Calculated properties

In3GaAl2N6 (space group Cm) (-1% uniaxial strain along [100]) was studied in HSE06@PBE, where its calculated direct gap E_g,dir equals 1.823 eV.
Within DFT (PBE), MgZnO2 (space group Pmc21, no. 26) (remark: without LO-TO splitting) is found to have a highest optical phonon frequency at Γ of 531 cm^-1.
Li4Co3NiO8 (space group R-3m, no. 166) was studied in DFT-LDA, where its electronic density of states near the Fermi level (within about 0.4 eV) equals 0.245 states/eV per atom, its spin polarisation near the Fermi level equals 49.38 % and its maximum local spin moment equals 0.782 μ_B.
Within DFT (PBE), CuPt-ordered InGaSb2 (space group R3m) (-1.2% biaxial strain in the (0001) plane) (remark: without LO-TO splitting) is found to have a highest optical phonon frequency at Γ of 198 cm^-1.
Within SevenNet-0 (machine-learned potential), Zr4Cu4HgGe (space group Cmmm, no. 65) (remark: without LO-TO splitting) is found to have a highest optical phonon frequency at Γ of 245 cm^-1.
CdZnW2O8 (space group P2, no. 3) (-0.8% biaxial strain in the (100) plane) was studied in DFT (PBEsol), where its distance from Cd to its farthest first-shell neighbor equals 2.328 Å and its strain along the (100) plane normal equals 0.851 %.
In experiments on unstrained SnS1.25Se0.75 (alloy, P-3m1), the optical gap is 1.71 eV (300 K, piezoreflectance). Sn4S5Se3 (space group Cm) (-2.4% biaxial strain in the (001) plane, other dimensions held) was studied in HSE06@PBE, where its calculated E_g equals 0.98 eV.
Experiment gives unstrained PdFe (disordered fcc, Fm-3m) a saturation moment per atom of 1.5 μB (298 K, atomically disordered). PdFe (space group Pm-3m) (on the lattice of CoFe) was studied in DFT (PBE), where its magnetization M equals 1.62 μB per atom.